Computed values

Compound	Space group	Theory	Result	experiment
Na2Mg(SO3)2·2H2O	P-1	r²SCAN+rVV10 shifted to the HSE06 gap	zero-frequency electronic refractive index 1.58; optical permittivity ε_opt 2.49; n at 589 nm 1.59; long-wavelength Δn 0.098; optical birefringence at 589 nm 0.102; reciprocal dispersive power 56	-
Ba2CaCrO6	Fm-3m	HSE06 hybrid DFT	computed minimum direct energy gap 1.70 eV; computed band gap with SOC 1.65 eV	-
NaCuThTe3	Cmcm	HSE06 hybrid DFT	computed band gap 1.56 eV	-
TlHgUCl6	P-31c	r²SCAN+rVV10	thallium 6s occupation number per atom 2.0; occupied Tl 6s band center relative to the valence band maximum -4.32 eV; thallium 6p occupation number per atom 0.6; mercury 5d occupation number per atom 10; occupied Hg 5d band center relative to the valence band maximum -4.29 eV; uranium 6d occupation number per atom 2.4	-
Ag2TeSeS2	Cc	r²SCAN+rVV10	elastic constant C46 -2.4 GPa	-
TlZrF5	P2_1/c	r2SCAN meta-GGA	hole mass 8° off the c-axis 1.6 m_0; hole effective mass mh* at 8° from the (100) normal 2.2 m_0; hole effective mass along b 2.9 m_0	-
CrZn7	Fm-3m	r2SCAN meta-GGA	Cr–Zn nearest-neighbor distance 2.71 Å; nearest-neighbour Zn–Zn distance 2.71 Å	-
Mg2Co3Ga	P63/mmc	r2SCAN meta-GGA	magnetic moment per atom 0.71 μ_B/atom	-
Pr5Ga3	P4/ncc	r2SCAN meta-GGA	Pr 5d partial density of states at the Fermi level per eV per Pr atom 0.88; Ga 4s partial density of states at the Fermi level per eV per Ga atom 0.021; Ga 4p partial density of states at the Fermi level per eV per Ga atom 0.39	-
SrCaAg4	Imm2	r2SCAN meta-GGA	silver 4d occupation number per atom 9.9; occupied Ag 4d band center relative to the Fermi level -4.96 eV	-
Y2IrAs	Amm2	r2SCAN meta-GGA	volume-specific absorption cross-section σ_abs/V of a small sphere in H₂O (400–700 nm) 12 μm²/μm³; volume-specific absorption cross-section σ_abs/V of a small sphere in H₂O (700–1350 nm) 5.9 μm²/μm³	-
silicon dioxide	C2/c	HSE06 hybrid DFT	computed minimum direct energy gap 7.48 eV; computed band gap with SOC 7.43 eV	SiO2 (P42/mnm): optical gap 8.75 eV (single crystal, 290 K, optical absorption threshold); SiO2 (phase not stated): band gap 9.0 eV (300 K)